Calculated properties

monoclinic KLaMnO3 [C2/m]
functional: PBE+U
magnetic moment: 0.00 μB/atom

fluorite IrO2 [Fm-3m]
functional: LDA
remark: doubtful: it includes the strain energy of another functional's geometry
E_form: -0.76 eV atom⁻¹
experimental value: IrO2 (P42/mnm): formation enthalpy -242.7 kJ/mol (298.15 K)

rhombohedral Ag2Cu3 [R-3m]
functional: r²SCAN
remark: doubtful: it includes the strain energy of another functional's geometry
E_form: 0.12 eV atom⁻¹

cubic Nb6Fe8Ni8Si7 [Fm-3m]
functional: PBE
magnetic moment: 0.07 μB/atom

tetragonal PbTi2SnO6 [P4/mmm]
functional: SevenNet-l3i5 (machine-learned potential)
lowest zone-centre optic mode frequency (negative when imaginary): -198.8 cm^-1

LiLa4AuO8 [Cmmm]
functional: LDA
E_form: -2.98 eV atom⁻¹

cubic perovskite lanthanum manganite, under 6 GPa pressure
functional: PBE
volume per atom: 11.5 A^3/atom
experimental value: LaMnO3 (Pnma) at ambient pressure: volume 12.24 Å³/atom (298 K, diffraction)

HfZr2NbN4 [R3m], +1.5% uniaxial strain along [0001]
functional: r²SCAN
volume per atom: 11.7 A^3/atom